DFT results

PBE predicts that RuCu2 (space group Fm-3m) has a D(EF) of 0.545 states/eV per atom, a spin polarisation in the vicinity of the Fermi level of -44.39 %, a C11 of 125.5 GPa, a C12 of 121.5 GPa, a C44 of -5.27 GPa and a maximum spin magnetic moment on a single atom of 1.433 μB.
SevenNet-0 (machine-learned potential) predicts that Y2ScBiO6 (space group R3) (remark: without LO-TO splitting) has a highest Γ-point phonon frequency of 557 cm^-1.
LDA predicts that CoAuIn3 (space group P3m1) has a N(E) within ~0.2 eV of EF of 0.321 states/eV per atom.
HSE06 gives Nb4VSe8 (space group P6_3/mmc) (pressurized to 2 GPa) a maximum spin magnetic moment on a single atom of 1.894 μB.
RPBE gives Al3NPAs (space group P3m1) a mean atomic volume of 18.5 Å^3/atom.
LDA predicts that Co3PdSi4 (space group R3) has a N(E) within ~0.2 eV of EF of 0.409 states/eV per atom.
GLLB-SC predicts that an isolated sheet of ordered In0.5Ga0.5Se (fixed InGaS2 cell) has an average electron effective mass of 0.47 m0.
PBE gives YGaAl2O6 (space group R32) (biaxially strained by +3% in the (0001) plane, cell otherwise fixed) a mean nearest-neighbour (NN) spacing of 1.987 angstrom, a smallest first-neighbour distance of oxygen of 1.919 angstrom and a distance from oxygen to the furthest atom in its first coordination sphere of 2.463 angstrom.
LDA gives Mg8S4Se3Te (space group P3m1) (biaxially strained by +0.75% in the (0001) plane) a calculated bandgap energy of 0.96 eV.
HSEsol gives GeSc4Te7 (space group P-3m1) a calculated lowest direct band-gap energy E_dir of 1.770 eV.
PBEsol predicts that an isolated sheet of SrBiSe2F (fixed SrBiS2F cell) has a calculated lowest direct band-gap energy E_dir of 0.868 eV.
PBEsol predicts that rhombohedral perovskite CsGeI3 (biaxially strained by -0.5% in the (11-20) plane) (remark: without LO-TO splitting) has a highest Γ-point phonon frequency of 129 cm^-1.
PBEsol predicts that MoCu5 (space group R-3c) (biaxially strained by +3% in the (0001) plane) has a N(E) within ~0.4 eV of EF of 0.802 states/eV per atom, an E(ε) − E(0) of 22.38 meV/atom and a direction-averaged in-plane stress σip (positive for tension) of 8.840 GPa.
CHGNet 0.3.0 (machine-learned potential) gives AuAg (space group P4/mmm) (remark: without LO-TO splitting) a highest Γ-point phonon frequency of 103 cm^-1.
PBE gives ordered Ta0.5Nb0.5C (space group P-6) a N(E) within ~0.4 eV of EF of 0.514 states/eV per atom.
PBE gives NiN2O6 (space group Pa-3) a total magnetic moment per atom of 0.22 μB per atom.
PBEsol predicts that VCoSi (space group F-43m) ([001] axis strained uniaxially by +3%) (remark: without LO-TO splitting) has a highest Γ-point phonon frequency of 373 cm^-1.
PBEsol predicts that ZrS2 (space group I4_1/amd) has a formation enthalpy of -1.49 eV atom⁻¹. As measured, ZrS2 (P-3m1) has a formation enthalpy of -135.3 kcal/mol (298 K).
PBEsol predicts that In2BP2As (space group Imm2) has a calculated bandgap energy of 0.23 eV.
PBEsol gives CdZnSi2O6 (space group R3) an a of 4.832 angstrom, a lattice parameter c of 14.49 angstrom, a volumetric mass density of 5.609 g cm⁻³, a mean nearest-neighbour (NN) spacing of 1.839 angstrom, a smallest first-neighbour distance of zinc of 1.961 angstrom and a distance from zinc to the furthest atom in its first coordination sphere of 1.961 angstrom.
HSE06@PBE predicts that CdZn2S3 (space group Imm2) has a calculated bandgap energy of 2.56 eV.
MACE-MPA-0+D3(BJ) (machine-learned potential) gives In4TeSeS2 (space group P3m1) (biaxially strained by +1.5% in the (0001) plane) an E(ε) − E(0) of 3.069 meV/atom and a direction-averaged in-plane stress σip (positive for tension) of 1.064 GPa.
MACE-MPA-0 (machine-learned potential) gives B1 LiBr (remark: without LO-TO splitting) a highest Γ-point phonon frequency of 136 cm^-1. In the lab, LiBr (Fm-3m) shows a highest zone-centre phonon of 171 cm⁻¹ (film, 295 K, far-infrared transmission minimum).
LAK predicts that In2PSb (space group P-4m2) (P-4m2 order with 33% unlike pairs) (remark: doubtful: it includes the strain energy of another functional's geometry) has a total energy with respect to the Pmm2-ordered phase of -4.896 meV/atom.